Pt$_{2}$HfGe$_{2}$ (I4/mmm)
functional: rVV10
remark: doubtful: it relaxed to a cell whose proportions differ from the given one's by over 8%
volume per atom: 18.7 Å³/atom

C$_{28}$H$_{20}$F$_{4}$N$_{6}$ (P2$_{1}$/m), external pressure of 3 GPa
functional: HSE06+D3(BJ)
volume per atom: 8.6 Å³/atom
observed: C28H20F4N6 (P21/m) at ambient pressure: volume 10.41 Å³/atom (300 K, diffraction)